Calculated properties

Within DFT-r2SCAN, an In-on-Hg substitution (In_Hg) in ordered Hg0.5Zn0.5S0.5Te0.5 (R3m, no. 160) (substituted fraction x = 1/7) is found to have an a of 4.297 angstrom, a length of lattice vector c of 20.65 angstrom, an avg. dopant–NN distance (4 neighbors) of 2.607 angstrom and a per-atom volume change ΔV/V_0 of 1.103 %.
Sb substituting for Pb (site 1 of 3) in Pb3Sn2S2Se3 (Cm) (1 in 9) was studied in DFT-PBEsol (remark: doubtful), where its ΔE_sub equals 1.09 eV.
A sheet of PtS2 (P-3m1) (2 layers) was studied in PBE+D3(BJ), where its theoretical band-gap energy equals 0.80 eV. In the lab, PtS2 (1T layered, P-3m1) shows a band gap of 1.03 eV (few layers, film, 3.8 nm, 77 K, STS).
A neutral Sr vacancy defect (Vac_Sr) in SrGa2H2 (P-3m1, no. 164) (calculated in a cell of 40 atoms) was studied in DFT-PBEsol, where its DOS within ~0.4 eV of E_F equals 0.147 states/eV per atom.
Within DFT-PBE, the PbSnSeTe(11-20) surface (R3m, no. 160) (6.7 Å slab) is found to have a CBM depth below vacuum of 3.99 eV.
the B2 iron rhodium(1 1 0) surface (8.5 Å slab) was studied in DFT-PBE, where its E_vac − E_F equals 4.79 eV.
A 2D slab of ordered W0.5Mo0.5Te2 (Pmn21, no. 31) (1L) was studied in PET-OMat-S (machine-learned potential) (remark: doubtful: it includes the strain energy of another functional's geometry), where its heat of formation equals -0.18 eV atom⁻¹.
Within SevenNet-l3i5 (machine-learned potential), the SnPbS2(1 1 0) surface (P4/mmm, no. 123) (5.9 Å slab) is found to have a surface energy of 0.05 J/m².
Within DFT-PBE, NiCuAl (P3m1, no. 156) is found to have a DOS within ~0.2 eV of E_F of 0.453 states/eV per atom.
A Ge-on-Si substitution (Ge_Si) in PtPdSi (I-4m2, no. 119) (substituted fraction x = 1/8) was studied in DFT-PBEsol, where its a equals 4.022 angstrom, its length of lattice vector c equals 5.673 angstrom, its avg. dopant–NN distance (8 neighbors) equals 2.501 angstrom and its per-atom volume change ΔV/V_0 equals 0.871 %.
the ordered TlCl0.5Br0.5(11-20) surface (R-3m, no. 166) (4.5 Å slab) was studied in DFT-PBEsol, where its mean NN distance equals 2.936 angstrom, its height difference between the highest and lowest nuclei in the film equals 2.309 angstrom and its shortest interatomic distance equals 2.901 angstrom.
Within DFT-r2SCAN, ordered AlP0.4As0.6 (R3m, no. 160) is found to have a volume per atom of 21.9 Å3/atom.